Computed values

BiSb (space group P63mc) was studied in RPBE (remark: doubtful), where its mean density of states in a window of roughly ±0.2 eV centred on EF equals 0.311 states/eV per atom.
Within PBE+U, GdRuSi3 (space group Pm-3m) is found to have a cell parameter a of 6.282 Å.
ScTaO4 (space group P-4m2) was studied in DFT-PBE, where its theoretical electronic band gap equals 2.6 eV.
L12 MnPd3 (space group Pm-3m) was studied in SevenNet-0 (machine-learned potential), where its longitudinal acoustic velocity (polycrystalline average) equals 3.718 km s⁻¹, its isotropic aggregate VS equals 1.902 km s⁻¹ and its ΘD (elastic) equals 255.9 K.
PdFePtNi (space group Pmmm) was studied in DFT-PBE, where its volume per atom equals 14 A^3/atom.
Within HSE06@PBE, InAl2P3 (space group Cmc21) (under biaxial strain of -2.25% in the (001) plane) (remark: doubtful: the k-points may have missed a band edge, or a crossing of bands) is found to have a theoretical electronic band gap of 2.5 eV.
NaLiMg2Pd2H6 (space group P-3m1) was studied in DFT-PBE, where its crystal density equals 3.483 g/cc, its average nearest-neighbor distance equals 1.862 Å, its cell parameter a equals 5.013 Å and its average distance from the Mg site to its 23 nearest neighbors equals 3.097 Å.
ilmenite-type ZnSnO3 (space group R-3) (under biaxial strain of +0.5% in the (0001) plane) was studied in HSE06@PBE, where its theoretical minimum direct band gap equals 3.307 eV. In experiments on unstrained ZnSnO3 (R-3), the band gap is 3.7 eV (powder, optical absorption).